Calculated properties

Task: estimate the PBEsol result for Al2YScN4 (P2/m, #10) (remark: doubtful).
Answer: direction-averaged optical dielectric constant 8.255 and orientationally averaged refractive index in the long-wavelength limit 2.873

Task: estimate the r²SCAN result for PtPd2V (P4/mmm, #123) (biaxial ε_∥ = -2.4%, (100) plane).
Answer: volume 14 A^3/atom

As measured, MgSO4 (Cmcm) has a volume of 11.03 Å³/atom (300 K, diffraction).
Q: What does LDA give for alpha-MgSO4?
A: The volume is 11 A^3/atom.

Q: What does optB88-vdW give for PbSn2Ca3Te6 (C2/m, #12)?
A: The volume is 33 A^3/atom.

Task: estimate the PBEsol result for In2AuAg (P-3m1, #164) (at the lattice parameters of PdAuIn2).
Answer: ρλ figure of merit for basal-plane transport 8.439 10⁻¹⁶ Ω m²

Task: estimate the PBEsol result for MoGeSi (I4mm).
Answer: heat of formation -0.4 eV/atom

Q: What does r²SCAN give for PtS (P42/mmc, #131)?
A: The polycrystalline shear modulus in the Voigt-Reuss-Hill approximation is 35.57 GPa, the VRH-averaged elastic modulus E is 98.63 GPa, the single-crystal elastic constant C11 is 215.1 GPa, the single-crystal elastic constant C12 is 58.34 GPa and the single-crystal elastic constant C13 is 128.1 GPa.

Task: estimate the MS-B86bl result for InSbSe2 (P4/mmm, #123).
Answer: volume 26 A^3/atom

Task: estimate the r²SCAN result for AgSeO3 (P21/m, #11) (ε_biax = +4.5% in the (001) plane, all other strains zero).
Answer: strain energy E_s 22.87 meV/atom and mean in-plane normal stress in the tension-positive convention 5.684 GPa

Q: What does PBEsol give for Al3YSc2N6 (P3m1, #156)?
A: The single-crystal elastic constant C33 is 490.8 GPa, the single-crystal elastic constant C44 is 139.5 GPa, the VRH Poisson's ratio is 0.231, the speed of sound (longitudinal, polycrystalline) is 9.383 km/s, the polycrystalline shear wave velocity is 5.547 km/s and the Debye temperature (elastic) is 842.5 K.

Task: estimate the PBEsol result for Ni2NbZr2 (Immm, #71).
Answer: volume 17 A^3/atom

Q: What does HSE06 give for InScSSe (R3m, #160)?
A: The calculated minimum direct band gap is 1.999 eV.

Q: What does PBEsol give for CdZnPt2Sr (I-4m2, #119)?
A: The single-crystal elastic constant C33 is 150.4 GPa, the single-crystal elastic constant C44 is 26.49 GPa, the unscreened plasma energy averaged over polarisation directions is 5.019 eV, the in-plane Drude plasma frequency is 4.617 eV, the intraband plasma energy for polarisation parallel to the c axis is 5.740 eV and the mean ρ_0 × λ over crystal directions is 15.22 10⁻¹⁶ Ω m².

Task: estimate the HSE06 result for AlHgSBr (Cm, #8) (at the lattice parameters of HgAlSeBr).
Answer: calculated band gap 2.1 eV

Task: estimate the HSE06 result for ordered AlP0.2As0.4Sb0.4 (Imm2, #44).
Answer: volume 25 A^3/atom

Task: estimate the r²SCAN result for RbHg4P2Bi (R-3m, #166).
Answer: near-Fermi-level density of states (DOS, window half-width ≈ 0.2 eV) 0.175 states/eV per atom